Simulation summary

Q: What does DFT (PBEsol) give for ordered Sr0.5Ca0.5Mg2 (space group P6_3mc, no. 186)?
A: The volume is 29.0 Å³/atom.

Task: estimate the SevenNet-0 (machine-learned potential) result for intermetallic AuAg (space group Pmmn, no. 59).
Answer: volume 18.1 Å³/atom

Q: What does DFT (PBEsol) give for chalcopyrite MgSiP2?
A: The volume is 20.7 Å³/atom.
In the lab, it shows a volume of 20.65 Å³/atom (diffraction).

Task: estimate the EAM (force field) result for ordered W0.5Mo0.5 (space group Ama2, no. 40).
Answer: volume 16.5 Å³/atom